First-principles data

Al4GeS7 (Pmn21) by r²SCANh => mean atomic volume 23.8 Å^3/atom
Na2Bi4O7 (C2/c) by DFT (r2SCAN) => mean atomic volume 19.2 Å^3/atom
MoSb2O6 (P-1) by r²SCAN+rVV10 => mean atomic volume 13.9 Å^3/atom; vs expt.: volume 14.05 Å³/atom (diffraction)
Al4SiO8 (C2/m) by hybrid DFT (HSE06) => mean atomic volume 9.5 Å^3/atom
K2Nb3Cl9 (C2/m) by r²SCAN+rVV10 => mean atomic volume 24.8 Å^3/atom
Sc3Zn11 (Immm) by DFT (r2SCAN) => mean atomic volume 16.0 Å^3/atom
Zr6IrSb2 (P-62m) by DFT (r2SCAN) => mean atomic volume 21.9 Å^3/atom
In2TiO5 (Pnma), non-spin-polarized by DFT (r2SCAN) => mean atomic volume 11.9 Å^3/atom
spinel MgV2O4 (Fd-3m) by DFT (r2SCAN) => mean atomic volume 10.6 Å^3/atom; vs expt.: volume 10.66 Å³/atom (diffraction)
Au3Cd5 (I4/mcm) by DFT (r2SCAN) => mean atomic volume 19.8 Å^3/atom; vs expt.: volume 19.25 Å³/atom (diffraction)
CaZnTeSe (P3m1) by r²SCAN+rVV10 => mean atomic volume 28.1 Å^3/atom
Sr3Sn5O12 (Ia-3d) by DFT (r2SCAN) => mean atomic volume 15.1 Å^3/atom
AcGaN (P4/nmm) by r²SCAN+rVV10 => mean atomic volume 19.9 Å^3/atom
CdInAlSe4 (I-4) by r²SCAN+rVV10 => mean atomic volume 27.3 Å^3/atom
Sc3BO6 (Cmc21) by hybrid DFT (HSE06) => mean atomic volume 10.1 Å^3/atom
Hf6CoAl2 (P-62m) by DFT (r2SCAN) => mean atomic volume 19.4 Å^3/atom
TiOBr (Pmmn) by r²SCAN+D4 => mean atomic volume 18.9 Å^3/atom; vs expt.: volume 18.77 Å³/atom (diffraction)
SrSmAl3O7 (Cmm2) by DFT (r2SCAN) => mean atomic volume 13.2 Å^3/atom
Dy2CdTe4 (Fd-3m) by r²SCAN+rVV10 => mean atomic volume 34.9 Å^3/atom
La2YO3 (P-3m1) by DFT (r2SCAN) => mean atomic volume 15.9 Å^3/atom
Ta12MoO33 (C2) by hybrid DFT (HSE06) => mean atomic volume 13.8 Å^3/atom
YB2C2 (P4/mbm) by optB86b-vdW => mean atomic volume 10.1 Å^3/atom
CsNaHfTe3 (Cmcm) by DFT (r2SCAN) => mean atomic volume 35.5 Å^3/atom
Ag2CdSiSe2S2 (Pc) by DFT (r2SCAN) => mean atomic volume 24.0 Å^3/atom